DFT results

According to PBEsol, ZrWGe2 (Pmmn) has a density of states N(E) averaged over approximately EF ± 0.4 eV of 0.518 states/eV per atom. At the PBE level, B2 nickel monosilicide (Pm-3m) shows an incompressibility of 173 GPa. In experiments on NiSi (Pnma), the bulk modulus is 165 GPa (powder, 300 K, synchrotron X-ray diffraction in a diamond anvil cell). At the SCAN level, SbTe4 (P4/mcc) (remark: doubtful) shows a density of states N(E) averaged over approximately EF ± 0.2 eV of 0.357 states/eV per atom. At the PET-MAD-S 1.6 (machine-learned potential) level, TaHf2C3 (P-3m1) shows a formation enthalpy of -1.02 eV atom⁻¹. According to SCAN, ordered MoS1.25Se0.75 (P3m1) has a hole effective mass mh* harmonically averaged over directions of 0.911 m_e. At the PET-OMAD-S+D3(BJ) (machine-learned potential) level, chalcopyrite AgAlSe2 (I-42d) (-1.5% biaxial strain in the (100) plane) shows an elastic strain energy of 1.515 meV atom⁻¹ and a mean in-plane stress (negative in compression) of -0.725 GPa. At the LDA level, In2NiAg2Cu7 (Pmm2) shows a calculated Eg of 0.00 eV. According to SevenNet-l3i5+D3(BJ) (machine-learned potential), In2AlN3 (Imm2) (ε_[001] = -2.4%, uniaxial) has a V/N of 13.7 Å³ per atom.